Calculated properties

formula & symmetry & functional & result & measured \\
\hline
monoclinic V$_2$Te$_2$O$_9$ & #14 & HSE06 & calculated minimum direct band gap 3.28 eV; calculated E$_g$^SOC 3.22 eV; calculated E$_g$^dir (with SOC) 3.27 eV & V2Te2O9 (Fdd2): band gap 2.0 eV (single crystal, absorption edge); V2Te2O9 (Fdd2): optical gap 2.0 eV (roughly, from the cutoff near 620 nm, at an unstated temperature, by optical transmission, on a single crystal) \\
cubic Sr$_2$AlRuO$_6$ & #225 & r2SCAN & mean atoms-in-molecules (AIM) basin volume for Sr 14.9 Å^3; mean atoms-in-molecules (AIM) basin volume for Al 3.1 Å^3; mean atoms-in-molecules (AIM) basin volume for Ru 9.4 Å^3; mean atoms-in-molecules (AIM) basin volume for O 11.9 Å^3 & - \\